We ran r²SCAN on Ba5Sb4 [Cmce] and found that its volume is 42 Å³/atom.

Experiment gives PdTe (P63/mmc) a volume of 21.17 Å³/atom (diffraction). When hexagonal PdTe is calculated with r²SCAN, the volume is 22 Å³/atom.

Experiment gives LaRe2Si2 (Imma) a volume of 18.08 Å³/atom (diffraction). We ran r²SCAN on LaRe2Si2 [Imma] and found that its volume is 19 Å³/atom.

When Ge₄SeS₃ [P1̄] is calculated with r²SCAN, the volume is 23 Å³/atom.

When Na₂ZnO₂ [P2₁/c] is calculated with r²SCAN, the volume is 13 Å³/atom.

When YCo₂H₆ [P6/mmm] is calculated with r²SCAN, the volume is 8 Å³/atom.

When As₁₆S₁₇ [P1] is calculated with HSE06+D3, the volume is 24 Å³/atom.

In the lab, Na2Ti3Cl8 (R3m) shows a volume of 22.04 Å³/atom (diffraction). We ran r2SCAN+rVV10 on Na2Ti3Cl8 [R3m] and found that its volume is 22 Å³/atom.

We ran r²SCAN on Ca₂SbH [P4/nmm] and found that its volume is 23 Å³/atom.

Experiment gives CaMgSi (Pnma) a volume of 22.93 Å³/atom (296 K, diffraction). We ran r²SCAN on CaMgSi [Pnma] and found that its volume is 23 Å³/atom.

As measured, GeTe (Fm-3m) has a volume of 27.27 Å³/atom (diffraction). We ran r2SCAN+rVV10 on rock-salt GeTe and found that its volume is 26 Å³/atom.

Experiment gives Na2SO4 (Cmcm) a volume of 12.57 Å³/atom (diffraction). We ran r²SCAN on Na₂SO₄ [Cmcm] and found that its volume is 12 Å³/atom.